First-principles data

In the lab, W (Im-3m) shows a bulk modulus of 310.6 GPa (bcc, 298 K). According to r²SCAN, body-centered cubic tungsten has a K_0 of 332 GPa.
At the PBEsol level, LiInB2C2 [Imm2] shows an E_f of 0.04 eV atom⁻¹.
In experiments on unstrained BaZrO3 (Pm-3m), the volume is 14.73 Å³/atom (diffraction). According to PW91, cubic perovskite BZO (uniaxial strain ∥ [110]: -2.4%) has a cell volume per atom of 14.9 Å³/atom.
In the lab, FePO4 (P3121) shows a volume of 13.94 Å³/atom (diffraction). At the MACE-MPA-0 (machine-learned potential) level, α-ferric phosphate [P3_121] (remark: not the ground state) shows a cell volume per atom of 16.3 Å³/atom.
According to PBEsol, Zn2SnGeN4 [Pc] has a directionally averaged hole effective mass (harmonic mean) of 0.273 m_0.
At the PBEsol level, CuInSn [Cm] shows an E_f of 0.08 eV atom⁻¹.
According to PBEsol, TlInN2 [Cm] has an E_f of 0.40 eV atom⁻¹.
According to r²SCAN, KF (potassium fluoride) [Fm-3m] (+2.4% (001) biaxial strain) has an E_strained − E_unstrained of 4.307 meV per atom and an average in-plane stress (σ_xx + σ_yy)/2 (tensile > 0) of 1.780 GPa.